{"compound": "pyrite-type ruthenium ditelluride", "system": "at 1 GPa", "method": "r2SCAN meta-GGA", "remark": "without LO-TO splitting", "top zone-centre optical mode [1/cm]": 232, "experimental value": "RuTe2 (Pa-3) at ambient pressure: highest zone-centre phonon = 247 cm⁻¹ (single crystal, 80 K, far-infrared reflectance peak)"}
{"compound": "Cd2GeSe4", "space_group": "I-42m", "system": "+1.6% biaxial strain in the (001) plane", "method": "r2SCAN meta-GGA", "remark": "without LO-TO splitting", "top zone-centre optical mode [1/cm]": 282}
{"compound": "InAlPAs", "space_group": "Pmm2", "system": "uniaxially strained by +1.5% along [001], zero transverse strain", "method": "DFT (PBEsol)", "remark": "without LO-TO splitting", "top zone-centre optical mode [1/cm]": 401}
{"compound": "In3B4P4As3", "space_group": "R3m", "method": "PET-OMat-S (machine-learned potential)", "remark": "without LO-TO splitting", "top zone-centre optical mode [1/cm]": 745}